Computed values

Compound	Space group	Case	Functional	Result	experiment
Hf₄Fe₄Ge₇	I4/mmm, #139	-	DFT (r2SCAN)	formation enthalpy -0.4 eV per atom	-
LaAlH6	R-3m	-	hybrid DFT (HSE06)	net magnetization 0.0 μ_B/atom	-
RbAu₃Se₂	P3̄m1, #164	-	DFT (r2SCAN)	average volume per atom 30 A^3/atom	volume = 28.17 Å³/atom (diffraction)
Hf₃ZrN₂	C2/m, #12	(100) facet	DFT (r2SCAN)	vacuum work function 4.6 eV	-
AgHg₂GaS₄	I4̄2m, #121	-	hybrid DFT (HSE06)	calculated min. direct gap 1.19 eV; calculated band-gap energy (incl. SOC) 1.18 eV; D_calc 6.16 g cm⁻³; energy relative to the most stable decomposition products 2 meV/atom	-
NaAlTe2	I4/mcm	-	r2SCAN+rVV10	D_calc 4.42 g cm⁻³; energy relative to the most stable decomposition products -5 meV/atom; cohesive energy of the solid 3.28 eV per atom	-
CaZnSi₂O₆ clinopyroxene	-	-	hybrid DFT (HSE06)	calculated energy gap 6.2 eV	-
TiCoRuAl	F4̄3m, #216	-	DFT (r2SCAN)	average volume per atom 13 A^3/atom	-